How well do first-principles methods describe HfS2 (P-3m1)?

Band gap. Calculations give 1.55 eV with DFT (r2SCAN), 2.32 eV with DD-RSH-CAM with spin-orbit coupling, 2.07 eV with hybrid DFT (HSE06) and 1.25 eV with DFT-PBE. In the lab it is 1.9 eV, 1.99 eV (1T, CdI2-type, 300 K, optical absorption) and 1.96 eV (n-type).

Density. Calculations give 5.7 g/cm³ with DFT (r2SCAN) and 5.08 g/cm³ with DFT-PBE. Measurements give 6.03 g/cm³, 6 g/cm³ (hexagonal) and 6.18 g/cm³ (pycnometry).

Bulk modulus. Calculations give 28 GPa with DFT (r2SCAN). Measurements give 31.9 GPa.

Electronic dielectric constant. Calculations give 6.96 with DFT (r2SCAN). In the lab it is 6.2 (CdI2 type, in the basal plane, 298 K, infrared reflectance), 5.3 (CdI2 type, in the basal plane, 298 K, infrared reflectance) and 6.3 (in the basal plane, FTIR micro-reflectance).